First-principles data

GFN1-xTB (tight binding) gives rhombohedral Ge1 Si9 (R3m) (-1% uniaxial strain parallel to [1-100]) (remark: doubtful: the gap is so narrow that the bands may be inverted) an electron effective mass of 0.34 m_e. PBE gives monoclinic Co1 Ni2 Pt1 (C2/m) a density of states within about 0.2 eV of the Fermi level of 1.268 states/eV per atom, a mean Fermi velocity of 2.565 10⁵ m/s, a spin polarisation near the Fermi level of -72.36 % and a largest spin moment on one atom of 1.788 μB. PBEsol gives trigonal B2 In1 N3 (P3m1) (-2.4% uniaxial strain parallel to [0001]) a lattice constant a of 2.865 Å, a lattice constant c of 14.44 Å, a density of 5.776 g/cm³, a mean distance to the nearest neighbour of 1.606 Å, a shortest distance from B to its first shell of neighbours of 1.446 Å and a longest distance from B to its first shell of neighbours of 1.727 Å. PET-OMAD-S (machine-learned potential) gives TiWN (P3m1) (+3% uniaxial strain along [0001], other dimensions held) an energy relative to the unstrained cell of 12.05 meV/atom and a uniaxial stress, positive in tension of 10.62 GPa. PBE gives orthorhombic La1 Na1 O6 Sn2 (Imm2) (at p = 12 GPa) an enthalpy relative to the P4/mmm structure of -58.37 meV/atom. PBEsol gives trigonal Al2 As1 P1 (P3m1) a hole mass (harmonic mean over directions) of 0.325 m_e. HSE06@PBE gives trigonal Mo1 Se1 Te3 W1 (P3m1) (+1% (0001) biaxial strain, out-of-plane dimension fixed) (remark: doubtful: the step to a band edge, which was taken from another method's bands, may not hold here) a theoretical band gap of 1.0 eV. PET-OMat-S (machine-learned potential) gives hexagonal Ge3 Ti2 Zr3 (P6_3/mcm) (remark: without LO-TO splitting) a highest zone-center phonon of 304 cm-1. r2SCAN gives Ag2CuSn (P21/m) (+3% biaxial strain in the (001) plane) a density of states within about 0.2 eV of the Fermi level of 0.248 states/eV per atom and a mean in-plane stress, positive in tension of 2.211 GPa. PBE gives rhombohedral Al1 As1 Ga1 Sb1 (R3m) (+0.8% (0001) biaxial strain) (remark: without LO-TO splitting) a highest zone-center phonon of 309 cm-1. MACE-MPA-0 (machine-learned potential) gives rhombohedral Co4 Fe5 Ni1 (R-3m) (+2.25% (0001) biaxial strain) an energy relative to the unstrained cell of 15.29 meV/atom and a mean in-plane stress, positive in tension of 9.008 GPa. SevenNet-l3i5 (machine-learned potential) gives tetragonal O6 Pb2 Ta1 Ti1 (P4/mmm) (-0.5% uniaxial strain parallel to [100]) a volume of 13 Å³/atom. GFN1-xTB (tight binding) gives InGa3As4 (Cm) (Cm order with 46% unlike pairs) a volume of 24 Å³/atom. vdW-DF predicts that tetragonal Ba1 Ni1 Sn1 Te4 (I-4) (+0.75% (001) biaxial strain) has a density of states within about 0.2 eV of the Fermi level of 0.434 states/eV per atom. EAM (force field) predicts that orthorhombic Ta2 W3 (Fmmm) (+2.4% (010) biaxial strain) has an energy relative to the unstrained cell of 24.09 meV/atom and a mean in-plane stress, positive in tension of 9.247 GPa. PBE predicts that hexagonal As1 Cs2 Se1 Y1 (P-6m2) (+2.4% uniaxial strain parallel to [11-20]) has a volume of 48 Å³/atom. Buckingham (force field) predicts that TiO2 (P6222) (+1.5% shear strain between [1-100] and [11-20]) has an energy relative to the unstrained cell of 0.190 meV/atom and a shear stress of 0.189 GPa. HSE06 predicts that monoclinic manganese dichloride (C2/m) (-3% (001) biaxial strain) has a largest spin moment on one atom of 4.452 μB. PBE predicts that orthorhombic Ge1 Li8 O8 Pb1 (Amm2) has an electron effective mass of 0.64 m_e. PBEsol gives rhombohedral Al1 Ga1 O3 (R3c) (+0.5% uniaxial strain parallel to [1-100]) a volume of 9 Å³/atom. In the lab, FeSe (P63/mmc) shows a = 3.644, c = 5.97 Å (NiAs type) and a density of 6.7 g/cm³ (hexagonal, 298 K). PBEsol predicts that hexagonal ferrous selenide (P6_3/mmc) has a lattice constant a of 3.728 Å, a lattice constant c of 4.904 Å, a density of 7.584 g/cm³, a mean distance to the nearest neighbour of 2.465 Å, a shortest distance from Fe to its first shell of neighbours of 2.452 Å and a longest distance from Fe to its first shell of neighbours of 2.477 Å. PBEsol predicts that a two-dimensional structure of Pt2 S2 Se4 Ti1 (remark: doubtful) has an electron affinity of 4.9 eV. HSE06@PBE gives trigonal Ga2 In2 S1 Se3 (P3m1) (+1.5% axial strain along [1-100] at fixed cross-section) a theoretical smallest direct gap of 0.884 eV. When RuAl (Pm-3m) is measured, the Poisson's ratio is 0.28 (polycrystal, experimental column of Table 8). PBE gives B2 RuAl (Pm-3m) an elastic constant C44 of 125.9 GPa, a Poisson's ratio (Hill average) of 0.278, a longitudinal speed of sound in a polycrystal of 6.643 km/s, a transverse speed of sound in a polycrystal of 3.684 km/s and an elastic Debye temperature of 512.0 K.